Computed values

AlCeGaZn2 (space group Imm2, orthorhombic) | rMS-RPBEl | mean density of states in a window of roughly ±0.2 eV centred on EF: 1.252 states/eV per atom | degree of spin polarisation around EF: 78.46 % | maximum local spin moment: 0.731 μ_B
CdTe3Zn2 (space group C2221, orthorhombic) | hybrid DFT (HSE06) | calculated min. direct gap: 1.925 eV
rhombohedral barium bismuthate, uniaxial strain ∥ [0001]: +0.8% | DFT (r2SCAN) (remark: without LO-TO splitting) | maximum zone-center phonon frequency (no LO-TO splitting): 514 1/cm [experiment: unstrained BaBiO3 (breathing-distorted perovskite, C2/m): highest zone-centre phonon = 565 cm⁻¹ (Raman scattering)]
InMnV (space group I4mm, tetragonal) | DFT (r2SCAN) (remark: without LO-TO splitting) | maximum zone-center phonon frequency (no LO-TO splitting): 345 1/cm
CaHf2Pt3 (space group P4/mmm, tetragonal) | DFT (PBEsol) | resistivity–mean free path product in the basal plane: 9.511 10⁻¹⁶ Ω m² | bulk resistivity × MFP, c direction: 20.08 10⁻¹⁶ Ω m² | Poisson's ratio from the Hill-averaged bulk and shear moduli: 0.363 | longitudinal sound speed in the polycrystalline material: 3.460 km/s | transverse elastic wave velocity in the polycrystal: 1.604 km/s | θD from elastic constants: 200.6 K
Au2BrNa3 (space group P4/mmm, tetragonal) | MACE-MPA-0 (machine-learned potential) | E_form: -0.7 eV/atom
Al3AsP2 (space group P3m1, trigonal) | PBEsol+D3(BJ) | hole effective mass (harmonic mean over directions): 0.308 m₀
BiLaNi (space group F-43m, cubic), shear strain of +2.4% between the [001] and [110] directions | PET-OMat-S (machine-learned potential) (remark: without LO-TO splitting) | maximum zone-center phonon frequency (no LO-TO splitting): 132 1/cm
Au2Ca2PSb (space group P3m1, trigonal) | WC | frequency of the lowest Γ-point optical mode (negative values denote imaginary frequencies): 54.83 1/cm
AlAsSeSn (space group P3m1, trigonal) | HSE06+D3 | frequency of the lowest Γ-point optical mode (negative values denote imaginary frequencies): 55.13 1/cm
PdAuAgIn (space group Pmmm) | PET-OMat-S (machine-learned potential) | frequency of the lowest Γ-point optical mode (negative values denote imaginary frequencies): 80.53 1/cm
BaN3V (space group Cmcm, orthorhombic), 8 GPa | PET-MAD-S 1.6 (machine-learned potential) (remark: without LO-TO splitting) | maximum zone-center phonon frequency (no LO-TO splitting): 1215 1/cm
N2O2S3 (space group C2/c, monoclinic) | rVV10 | calculated min. direct gap: 1.406 eV
BrCdNSr (space group R-3m, rhombohedral) | PET-MAD-S 1.6+D3(BJ) (machine-learned potential) | K0: 65 GPa
Ga2In3P2Sb3 (space group C2, monoclinic), +1.6% biaxial (010) strain at constant perpendicular cell length | DFT (PBEsol) | frequency of the lowest Γ-point optical mode (negative values denote imaginary frequencies): 57.89 1/cm
MgHg2ZnSe4 (space group R3m), +1.6% uniaxial strain along [0001] | DFT (r2SCAN) | mean transverse strain ε_trans: -0.488 %
AgRh2Ru3 (space group P3m1, trigonal) | MACE-MPA-0 (machine-learned potential) | shear modulus (VRH average): 114.7 GPa | polycrystalline Young's modulus (Hill): 295.8 GPa | C11: 466.4 GPa | C12: 170.1 GPa | C13: 119.1 GPa | C33: 379.0 GPa
CsO8RbSrTe2 (space group R3m, rhombohedral) | DFT (PBEsol) | calculated min. direct gap: 2.696 eV
BGaTa2 (space group R3m, rhombohedral), at the lattice parameters of Ta2GaC | DFT (PBEsol) (remark: without LO-TO splitting) | maximum zone-center phonon frequency (no LO-TO splitting): 741 1/cm
AgPt7 (space group Fm-3m, cubic), at the lattice parameters of Pt7Ni | hybrid DFT (HSE06) (remark: without LO-TO splitting) | maximum zone-center phonon frequency (no LO-TO splitting): 233 1/cm
OSe4Zn5 (space group I-4m2, tetragonal) | optB86b-vdW | hole effective mass (harmonic mean over directions): 0.212 m₀
CdLi2Se4Si (space group I-42m, tetragonal) | DFT (r2SCAN) | frequency of the lowest Γ-point optical mode (negative values denote imaginary frequencies): 57.63 1/cm
RuTi2Zn (space group P4/mmm, tetragonal), uniaxial strain ∥ [001]: +2% | DFT (PBEsol) | frequency of the lowest Γ-point optical mode (negative values denote imaginary frequencies): 153.0 1/cm
AlAuTa2 (space group Cmm2, orthorhombic), at the lattice parameters of Ta2AuZn | TM | mean density of states in a window of roughly ±0.2 eV centred on EF: 0.503 states/eV per atom | mean Fermi velocity ⟨vF⟩: 3.999 10⁵ m/s
GaAl5P6 (space group P-4m2), at 4 GPa | M08-SO | calculated band gap: 4.0 eV
TiAl2 (space group Cmcm), on the lattice of MoAl2 | DFT (PBEsol) | electron-phonon mass enhancement parameter λ: 0.291 | conduction-electron mean free path at 300 K: 7.001 nm
delta-Pd2Al3 (space group P-3m1), at 1.5 GPa | DFT (r2SCAN) (remark: without LO-TO splitting) | maximum zone-center phonon frequency (no LO-TO splitting): 345 1/cm
Mg3RhSc4 (space group P4/mmm, tetragonal) | DFT (r2SCAN) | mean density of states in a window of roughly ±0.2 eV centred on EF: 0.813 states/eV per atom | maximum local spin moment: 0.234 μ_B
Ti2Cr (space group Cmcm), at 2 GPa | DFT (PBEsol) (remark: without LO-TO splitting) | maximum zone-center phonon frequency (no LO-TO splitting): 274 1/cm
epsilon-Ag3Sn | DFT (PBEsol) | lattice parameter a: 4.774 Å | cell parameter along the b axis: 5.944 Å | unit cell dimension c: 5.120 Å | calculated density: 10.11 g/cc | nearest-neighbor distance averaged over all atoms: 2.920 Å [experiment: a = 4.78, b = 5.968, c = 5.184 Å (diffraction, on the paper's own axes), density = 9.83 g/cm³ (aged filings)]
GeHfMo (space group Pnma, orthorhombic) | r2SCAN+SOC | calculated band gap: 0.0 eV
InNaS2 (space group P-3m1, trigonal) | DFT (PBEsol) | mean electronic dielectric constant ε∞: 6.077 | orientationally averaged refractive index in the long-wavelength limit: 2.465 | birefringence Δn (ne − no): -0.358